Calculations on MgCu2 in P6/mmm (on the lattice of LaCu2) with PET-OMat-S (machine-learned potential) yield a bulk modulus of 19 GPa. Experiment gives unstrained MgCu2 (Fd-3m) a bulk modulus of 87.99 GPa (298 K, adiabatic).
Calculations on TlLiGe in F-43m with GGA-PBEsol yield a density of states within about 0.2 eV of the Fermi level of 0.125 states/eV per atom.
Calculations on C15 V2Zr in Fd-3m with GGA-PBEsol (remark: without LO-TO splitting) yield a highest zone-center phonon of 259 cm-1.
With PET-OMat-S+D3(BJ) (machine-learned potential), we obtain for CdTe ((111) biaxial strain, ε = +2.25%) an energy relative to the unstrained cell of 7.039 meV/atom and a mean in-plane stress, positive in tension of 1.487 GPa.
Calculations on ZnSe with SCAN yield a theoretical band gap of 1.84 eV. In the lab, it shows a band gap of 2.7 eV (bulk).
Calculations on TiAlN2 in I-42d with GGA-PBEsol yield a density of states within about 0.2 eV of the Fermi level of 0.586 states/eV per atom, a shear modulus (Hill average) of 77.42 GPa, a Young's modulus (Hill average) of 205.9 GPa, an elastic constant C11 of 282.4 GPa, an elastic constant C12 of 161.1 GPa and an elastic constant C13 of 169.1 GPa. In the lab, Ti0.5Al0.5N (alloy) shows a Young's modulus of 450 GPa (film, sputtered coating, approximate value, residual stress -1.5 GPa).
With r2SCAN+D3(BJ), we obtain for 2H-SnS2 in P-3m1 (-1% biaxial strain in the (0001) plane) a theoretical band gap of 1.84 eV. Experimentally, SnS2 (P-3m1) has a band gap of 2.2 eV (n-type).
With MACE-MPA-0 (machine-learned potential), we obtain for alpha-LiAlO2 in R-3m (+1.6% biaxial strain in the (11-20) plane) a volume of 8.5 Å³/atom. In the lab, unstrained LiAlO2 (P41212) shows a volume of 10.52 Å³/atom (diffraction).
With GGA-PBEsol, we obtain for gray antimony (Sb) (remark: doubtful: the k-mesh, or the interpolation on it, may be too coarse) a density of states within about 0.2 eV of the Fermi level of 0.070 states/eV per atom.
With GGA-PBEsol, we obtain for AlCu in Pmmn an electron-phonon coupling constant λ of 0.227 and an electrons' mean free path at 300 K of 20.39 nm.
Calculations on TaNb in Pm-3m (on the lattice of TaMo) with GGA-PBE yield a theoretical band gap of 0.00 eV.
Calculations on anatase TiO2 (2.5 GPa) with GGA-PBEsol (remark: without LO-TO splitting) yield a highest zone-center phonon of 631 cm-1. When TiO2 (anatase, I41/amd) at ambient pressure is measured, the highest zone-centre phonon is 639 cm⁻¹ (powder, Raman).
Calculations on rhombohedral Al4C3 in R-3m (15 GPa) with GGA-PBEsol yield an elastic constant C13 of 88.06 GPa, an elastic constant C33 of 466.8 GPa, an elastic constant C44 of 111.5 GPa, a Poisson's ratio (Hill average) of 0.260, a longitudinal speed of sound in a polycrystal of 11.01 km/s and a transverse speed of sound in a polycrystal of 6.271 km/s.
Calculations on gamma-ZrH (sheared by +0.75% between the [001] and [100] axes) with PET-OMat-S (machine-learned potential) yield an energy relative to the unstrained cell of 0.135 meV/atom and a shear stress of 0.364 GPa.
With GGA-PBEsol, we obtain for BiCa2 in I4/mmm a shear modulus (Hill average) of 23.81 GPa, a Young's modulus (Hill average) of 57.81 GPa, an elastic constant C11 of 59.16 GPa, an elastic constant C12 of 16.98 GPa, an elastic constant C13 of 16.99 GPa and an elastic constant C33 of 87.25 GPa.
With HSE06@PBE, we obtain for cubic SrF2 in Fm-3m a theoretical band gap of 9.10 eV.